Calculated properties

PET-MAD-S 1.6 (machine-learned potential) run on WGe2 in Pnma finished: volume = 15.7 Å³/atom
HSEsol run on Ti₂SnSi₃C₆ in #1 finished: volume = 12.1 Å³/atom
r2SCAN+D3(BJ) run on C₇H₅P in #7 finished: volume = 11.9 Å³/atom
PET-OMat-S (machine-learned potential) run on Pb2SnZnTe4 in P4/mmm, at 6 GPa finished: volume = 28.8 Å³/atom
rVV10 run on CTe2 in Pbcn, +1.2% biaxial strain in the (001) plane finished: volume = 34.1 Å³/atom
MACE-MPA-0 (machine-learned potential) run on MoZrCSi in #160, under 3 GPa pressure (remark: doubtful: it relaxed to a cell whose proportions differ from the given one's by over 8%) finished: volume = 14.1 Å³/atom
EAM (force field) run on Au₇Ni₂ in #162, uniaxial strain ∥ [11̄00]: -1.5% finished: volume = 15.8 Å³/atom
SevenNet-0 (machine-learned potential) run on La₈Pd₂Se₂S₃O in #12 finished: volume = 26.1 Å³/atom
EAM (force field) run on TiMo6 in Fmmm finished: volume = 15.9 Å³/atom
MACE-MPA-0 (machine-learned potential) run on Pb3SnZnTe5 in R3m finished: volume = 33.3 Å³/atom
r2SCAN+rVV10 run on Ta2WVS8 in P3m1 finished: volume = 18.8 Å³/atom
DFT-PBEsol run on Cu₂ZnSnS₄ in #40 finished: volume = 19.5 Å³/atom; vs observed: Cu2ZnSnS4 (I-4): volume 20.02 Å³/atom (293 K, diffraction)